PET-MAD-S 1.6 (machine-learned potential) predicts that Ti₂CN in P-3m1, trigonal (remark: without LO-TO splitting) has a highest Γ-point phonon frequency of 722 cm-1.

PET-OMat-S (machine-learned potential) gives wurtzite cadmium telluride in P6₃mc, hexagonal (remark: without LO-TO splitting) a highest Γ-point phonon frequency of 134 cm-1. Experimentally, CdTe (F-43m) has a highest zone-centre phonon of 141 cm⁻¹ (Raman scattering).